compound  space group  system  method  remark  result  measured
cooperite (platinous sulfide)  -  shear strain of +1.5% between the [001] and [100] directions  r²SCAN  -  strain energy 0.378 meV atom⁻¹; shearing stress 0.431 GPa  -
AlAs (aluminium arsenide)  No. 136  -  PBEsol on HSE06 bands with spin–orbit coupling  -  μn (directional avg., T = 300 K) 642.6 cm2/V·s; μe in the basal plane at 300 K 692.5 cm2/V·s; electron mobility μe in the c direction at 300 K 543.0 cm2/V·s; hole mobility μh at 300 K (averaged over directions) 168.7 cm2/V·s; hole mobility in the ab plane at 300 K 205.5 cm2/V·s; hole mobility along the c axis at 300 K 95.03 cm2/V·s  AlAs (F-43m): electron mobility 280 cm²/(V s) (300 K, weak doping limit), hole mobility 200 cm²/(V s) (291 K), hole mobility 100 cm²/(V s) (300 K); AlAs (cubic, F-43m): electron mobility 180 cm²/(V s) (300 K); AlAs (zincblende, F-43m): hole mobility 0.02 m²/(V s) (298 K)
K6O2Te  No. 162  -  GGA-PBEsol  -  Voigt–Reuss–Hill shear modulus 6.68 GPa; isotropic Young's modulus in the Voigt–Reuss–Hill (VRH) scheme 17.42 GPa; second-order elastic constant C11 25.28 GPa; second-order elastic constant C12 11.99 GPa; second-order elastic constant C13 9.65 GPa  -
BaLa2O5Zn  No. 140  -  GGA-PBEsol  -  enthalpy of formation -2.88 eV/atom  -
AsGa3P2  No. 119  -  GGA-PBEsol  without LO-TO splitting  maximum zone-center phonon frequency (no LO-TO splitting) 363 1/cm  -
As2BaSc2  No. 139  -  HSE06  -  cell volume per atom 27.0 Å3/atom  -
As2Li2MgZn  No. 115  -  r²SCAN  -  enthalpy of formation -0.68 eV/atom  -
BiNbTiV  No. 139  -  PET-OMAD-S (machine-learned potential)  without LO-TO splitting  maximum zone-center phonon frequency (no LO-TO splitting) 238 1/cm  -
CoW  No. 51  -  PBEsol+SOC  -  calculated band gap 0.00 eV  -
Pt (platinum)  -  uniaxial strain ∥ [001]: +1%  HISS  -  calculated band gap 0.00 eV  unstrained Pt (Fm-3m): band gap 0 eV (a metal, no gap)
AlIn3N4  No. 215  +1% (001) biaxial strain  r²SCAN  -  D_calc 6.229 g cm⁻³; average nearest-neighbour interatomic distance 2.013 Å; minimum first-shell distance around Al 1.921 Å; longest Al bond length in the first coordination shell 1.921 Å; ε⊥ (normal to the (001) plane) -1.278 %  -
VP4 (vanadium tetraphosphide)  No. 15  ε_biax = -2.4% in the (100) plane, all other strains zero  PBEsol+DMFT  -  largest lasting magnetic moment of any d shell in the paramagnetic regime 0.453 μB; maximum equal-time d-shell moment 1.910 μB; mass enhancement m*/m 1.453  -
Sc2TiPt3  Immm  -  HSE06  -  electronic density of states near the Fermi level (within about 0.2 eV) 0.337 states/eV per atom  -
LaO2Rb  No. 194  fixed KLaO2 cell  r2SCAN+D4  -  εs 15.2  -
Li2O4Rb2Si  No. 12  -  r²SCAN  -  electron effective mass m* 0.39 mₑ  -
GaInIr2  No. 123  -  HSE06  -  electronic density of states near the Fermi level (within about 0.2 eV) 0.257 states/eV per atom; Fermi-surface average of vF 9.031 10⁵ m/s  -
F6PbW  No. 225  -  GGA-PBEsol  -  Voigt–Reuss–Hill shear modulus 11.79 GPa; isotropic Young's modulus in the Voigt–Reuss–Hill (VRH) scheme 32.86 GPa; second-order elastic constant C11 118.8 GPa; second-order elastic constant C12 17.48 GPa; second-order elastic constant C44 1.48 GPa; Poisson's ratio (Voigt–Reuss–Hill average) 0.393  -
Cu5In  No. 189  -  vdW-DF3-opt1  -  enthalpy of formation 0.03 eV/atom  -
As2HgLi2Mg  No. 115  -  LC-ωPBE  -  calculated band gap 4.96 eV  -
S4Se2Ti3  No. 8  -  PBEsol+DMFT  -  calculated band gap 0.00 eV  -
IrCuZnAl  I-4m2  -  HSE06  without LO-TO splitting  maximum zone-center phonon frequency (no LO-TO splitting) 296 1/cm  -
antiperovskite Ca3OSn  No. 221  -4.5% axial strain along [111] at fixed cross-section  CHGNet 0.3.0 (machine-learned potential)  -  strain energy 13.87 meV atom⁻¹; applied uniaxial stress (σ > 0 for tension) -4.619 GPa  -
AlBiSZn  No. 160  -  r²SCAN  -  electronic density of states near the Fermi level (within about 0.2 eV) 0.051 states/eV per atom  -
CoO2Pb2Se2Zn  No. 156  -  r²SCAN  not the ground state; without LO-TO splitting  maximum zone-center phonon frequency (no LO-TO splitting) 569 1/cm  -
Ni2TeY2  No. 187  -  HSE06  -  enthalpy of formation -0.85 eV/atom  -
Pt3Si  I4/mcm  -  optPBE-vdW  -  electronic density of states near the Fermi level (within about 0.4 eV) 0.403 states/eV per atom; highest Gamma-point phonon wavenumber of the calculated cell 375.4 1/cm  -
Ga2V2Y  No. 139  -  GAM  without LO-TO splitting  maximum zone-center phonon frequency (no LO-TO splitting) 289 1/cm  -
O6PScSr2  No. 225  -  r²SCAN  without LO-TO splitting  maximum zone-center phonon frequency (no LO-TO splitting) 833 1/cm  -
SnTi2  No. 194  -3% (0001) biaxial strain  GGA-PBEsol  -  cell volume per atom 16.8 Å3/atom  unstrained SnTi2 (P63/mmc): volume 17.81 Å³/atom (diffraction)
CHfN3Nb3  No. 38  -  SevenNet-l3i5 (machine-learned potential)  -  Voigt–Reuss–Hill shear modulus 119.7 GPa; isotropic Young's modulus in the Voigt–Reuss–Hill (VRH) scheme 314.6 GPa; Poisson's ratio (Voigt–Reuss–Hill average) 0.314; longitudinal wave speed cL in a polycrystal 6.887 km/s; isotropic aggregate VS 3.584 km/s; elastic-constant Debye temperature TD 530.7 K  -
HgMgO2  No. 166  P = 16 GPa  evGW0@r2SCAN  -  calculated band gap 2.76 eV  -
Al2InGaN4  Amm2  -  PET-MAD-S 1.6+D3(BJ) (machine-learned potential)  without LO-TO splitting  maximum zone-center phonon frequency (no LO-TO splitting) 757 1/cm  -